Formula	Space group	System	Theory	Remark	Calculated band gap [eV]	experiment
Ruddlesden–Popper Sr3Ti2O7	I4/mmm	on the r2SCAN structure	LC-ωPBE	-	8.74	band gap = 3.14 eV (powder, UV-visible diffuse reflectance)
defect chalcopyrite cadmium indium telluride	-	-	HSEsol	-	1.65	band gap = 1.15 eV (293 K, indirect, unpolarized, optical absorption)
Ta$_2$K$_3$AsS$_{11}$	Cc, no. 9	-	BLYP	it relaxed far from the starting structure	1.86	optical gap = 2.21 eV (powder, electronic absorption spectroscopy)
double perovskite cesium sodium iron chloride	-	cell and atomic positions from r²SCAN+U+rVV10	G0W0@HSE06	-	4.78	band gap = 2.48 eV (cubic ordered double perovskite, single crystal, 90 K, optical absorption)
tolbachite (CuCl2)	C2/m	-	r2SCANh	-	2.39	-
Zn$_2$P$_2$S$_6$ (zinc phosphorus trisulfide)	C2/m, no. 12	-	r2SCAN0	-	4.20	optical gap = 3.4 eV
scheelite-type CaMoO4	I41/a	-	vdW-DF2	-	3.18	band gap = 3.79 eV (tetragonal scheelite, powder, UV-vis diffuse reflectance)
HgSO$_4$ (mercuric sulfate)	Pmn2$_1$, no. 31	-	PBEsol	-	1.45	band gap = 4.13 eV (298 K, UV-Vis-NIR transmittance)
Li$_2$SiO$_3$ (lithium metasilicate)	Cmc2$_1$, no. 36	-	revPBE	-	5.14	-
InHg$_7$S$_6$Cl$_5$	P$\bar{1}$, no. 2	using the r2SCAN-rVV10 relaxed structure	CAM-B3LYP	-	5.16	InHg7S6Cl5 (triclinic): band gap = 2.54 eV
defect chalcopyrite ZnGa2S4	I-4	-	PBE+D3	-	2.39	-
2H-tungsten diselenide	P6$_3$/mmc, no. 194	using the r2SCAN-rVV10 relaxed structure	HSE06 with spin-orbit coupling	-	1.41	band gap = 1.2 eV (layer-type)